Calculated properties

Compound	Symmetry	Case	Theory	Computed E$_g$ [eV]	experimental value
Zn$_2$La	No. 191	-	PBEsol	0.00	-
post-perovskite MgGeO3	Cmcm	+1% biaxial strain in the (010) plane	DD-RSH-CAM	6.23	unstrained MgGeO3 (Pbca): optical gap 5.68 eV (polycrystal, 295 K, diffuse reflectance)
ordered HfSe$_{1.5}$Te$_{0.5}$	No. 156	uniaxially strained by -2.25% along [1$\bar{1}$00]	r²SCAN	0.00	-
KRbI2BrCl	P1	-	HSE06	2.98	-